compound; symmetry; case; functional; remark; result; experiment
BiGaS2; R-3m; -; MACE-MPA-0 (machine-learned potential); -; formation energy from the elements -0.30 eV atom⁻¹; -
Pd3V; P63/mmc; -; MEAM (force field); -; lowest zone-centre optic mode frequency (negative when imaginary) 102.4 cm-1; -
GaBr2; C2/m; at 6 GPa; evGW0@PBEsol; -; "photon energy at which the absorption coefficient reaches 10 μm⁻¹ 4.764 eV; reflectance R at λ = 589 nm 13.24 %; refractive index at 589 nm 2.144; k (589 nm) 0.000; refractive index at 193 nm 2.510; k (193 nm) 1.016"; -
CSe2; Pnma; -; r²SCAN+D3(BJ); -; formation energy from the elements 0.66 eV atom⁻¹; -
Mn10Pd4CoFe; C2/m; -; PBEsol; doubtful; mean distance between the Mn site and its first-shell neighbors 2.504 Å; -
NiRu2Si2; P3m1; -; MACE-MPA-0 (machine-learned potential); -; formation energy from the elements -0.05 eV atom⁻¹; -
Cu2HgSiSeTe3; Cm; Cm order with 50% unlike pairs; r2SCAN; -; "density of states within about 0.4 eV of the Fermi energy 0.275 states/eV per atom; energy difference ΔE with respect to the Cm arrangement having 67% dissimilar-atom pairs 79.45 meV/atom"; -
RuCoNi2Si8; R-3m; at 6 GPa; PBEsol; -; density of states within about 0.4 eV of the Fermi energy 0.255 states/eV per atom; -
Bi2SnMg; Pmmn; -; HSE06; -; density of states within about 0.2 eV of the Fermi energy 0.294 states/eV per atom; -
Al3Ru4Nb; P4/mmm; -; PET-OMAD-S (machine-learned potential); without LO-TO splitting; maximum zone-center phonon frequency (no LO-TO splitting) 351 cm-1; -
Hg5MgS2Te4; P3m1; biaxial ε∥ = +1.2%, (0001) plane; r2SCAN; -; average volume per atom 32.4 Å³/atom; -
D022 Pd3Ta; I4/mmm; -; RPA@r²SCAN; -; formation energy from the elements -0.52 eV atom⁻¹; formation enthalpy = -144.4 kJ/mol (direct synthesis calorimetry at 1473 K)
PtCoTi2Si2; R3m; keeping the Ti2CoNiSi2 lattice; HISS; -; density of states within about 0.2 eV of the Fermi energy 0.365 states/eV per atom; -
NiTi8; I4/mmm; -; SOGGA; doubtful: it includes the strain energy of another functional's geometry; formation energy from the elements -0.01 eV atom⁻¹; -
CuAgPdO4; Imma; biaxial ε∥ = +0.5%, (001) plane; MACE-MPA-0 (machine-learned potential); -; average volume per atom 12.5 Å³/atom; -
ordered Hg2SnS1.5Te1.5; P3m1; -; PBEsol; -; average volume per atom 24.6 Å³/atom; -
YAu4Ga; Cmmm; -; PET-OMat-S (machine-learned potential); -; B0 106 GPa; -
Ba4NiAgO8; Cmmm; -; r2SCAN; -; calculated VBM–CBM gap 0.00 eV; -
Nb2CoSi2; C2/m; -; PBEsol; -; formation energy from the elements -0.75 eV atom⁻¹; -
PdIrGe; P4/nmm; -; PBEsol; -; average volume per atom 15.4 Å³/atom; -
BiScO3; Cc; +1.5% [001] uniaxial strain, lateral dimensions fixed; PBEsol; doubtful; directional harmonic mean hole mass ⟨1/mh*⟩⁻¹ 1.943 m_e; -
C6H4N2O4; P21/c; at 4.5 GPa; HISS; -; calculated VBM–CBM gap 3.34 eV; -
ZnCo6Ge; P4/mmm; ferromagnetic configuration; PBEsol; -; average volume per atom 11.0 Å³/atom; -
LiH3O2; C2/m; +1.5% biaxial strain parallel to (001), zero out-of-plane strain; r²SCANh; -; calculated lowest direct band-gap energy E_dir 6.572 eV; -